First-principles data

As5GaIn4 (100) surface [Imm2], 4.3-Å-thick slab | SCAN | VBM depth below vacuum 5.32 eV
TaMoN2 [P-3m1], Sn substituting for Mo, 1 in 9 | PBEsol | density of states within about 0.4 eV of the Fermi energy 0.328 states/eV per atom
MoSe2Te2W [P3m1] | rev-vdW-DF2 | unit cell dimension a 3.418 angstrom | lattice parameter c 13.53 angstrom
GeSi3 (110) surface [Pmma], 4.1 Å film with H-terminated surfaces | HSE06@PBE | electron affinity χ 2.77 eV
ZnO, (10-10) film, about 8 Å thick | PBEsol | electron affinity χ 4.87 eV
Fe3Ge, film with its surfaces parallel to the (111) planes, ~8 Å thick, outermost Fe replaced by Ni | PBEsol | density of states within about 0.2 eV of the Fermi energy 1.106 states/eV per atom | spin polarisation in the vicinity of the Fermi level -67.70 % | largest atomic spin magnetic moment 2.119 μB
NiSi2Zr [Pmn21] | LDA | density of states within about 0.2 eV of the Fermi energy 0.280 states/eV per atom
GeLi4MgO8SiZn [Pm] | LDA | effective mass of electrons 0.45 m₀
InGa5Te5Se [Cm], sheet, 1 layer | LDA (remark: doubtful) | electron affinity χ 4.02 eV
AgNi [Pm-3m] | EAM (force field) | V/N 14.5 Å³/atom
Pt2Sn3 [P63/mmc], Bi-for-Sn substitution (6-fold site), Bi doping level: 16.7% | LDA (VWN) (remark: doubtful) | density of states within about 0.4 eV of the Fermi energy 0.390 states/eV per atom
CsCl-type TiZn (110) surface, 8.8-Å-thick slab | PBE (remark: doubtful: it includes the strain energy of another functional's geometry) | surface energy 2.14 J m⁻²
Rh2Sn [Pnma], Al substituting for Sn, 1 in 8 | PBEsol | density of states within about 0.4 eV of the Fermi energy 0.730 states/eV per atom
Hf3S2Se2Te2, neutral S monovacancy in a sheet, 27-atom supercell | PBEsol | work function Φ 4.71 eV
MoTe4W, ultrathin sheet | AM05 | work function Φ 4.46 eV
rock-salt SnAs [Fm-3m], (001) surface, 17.1 Å film | r2SCAN+D3(BJ) (remark: doubtful) | density of states within about 0.2 eV of the Fermi energy 0.463 states/eV per atom
ZrTiO4 (zirconium titanate) [P2/c] | PBE | E_f -3.28 eV per atom [experimental value: ZrTiO4 (alloy, Pbcn): formation enthalpy = -2024 kJ/mol (298 K, oxide-melt solution calorimetry)]
AlAs2Ga [Cm], Si-for-As substitution (site 4 of 4), -0.8% biaxial strain in the (100) plane ({0001} of the parent hexagonal lattice), 1 in 16 substituted | PBE | calculated largest gap near E_F 0.755 eV | calculated energy gap between occupied and unoccupied states 0.000 eV
Hf4Se3Te5 [P3m1], I substituting for Te (site 1 of 5), 1 in 15 | vdW-DF-cx | density of states within about 0.4 eV of the Fermi energy 0.271 states/eV per atom
C4HfNb3 [R-3m], Zr-for-Hf substitution, on 1 of 4 sublattice sites | r2SCAN | unit cell dimension a 3.196 angstrom | lattice parameter c 31.34 angstrom | average distance from the impurity site to the 6 nearest atoms 2.308 angstrom | volume change per atom 0.307 %
wurtzite MgTe [P63mc], under -0.75% of biaxial strain in the (0001) plane | HSE03 | calculated largest gap near E_F 2.954 eV | calculated energy gap between occupied and unoccupied states 2.954 eV [experimental value: unstrained MgTe (β, wurtzite, P63mc): band gap = 3.49 eV (direct)]
IrO2 (iridium oxide) [P42/mnm], neutral O monovacancy, supercell of 24 atoms, under iridium-rich conditions | LDA (remark: doubtful: it includes the strain energy of another functional's geometry) | ΔE_f 2.73 eV
cubic dititanium carbide (001) surface, 8.6-Å-thick slab | PBE | work function Φ 3.79 eV
β-silicon nitride, neutral N monovacancy (site 1 of 2), supercell of 28 atoms, under silicon-rich conditions | PBE (remark: doubtful: it includes the strain energy of another functional's geometry) | ΔE_f 3.40 eV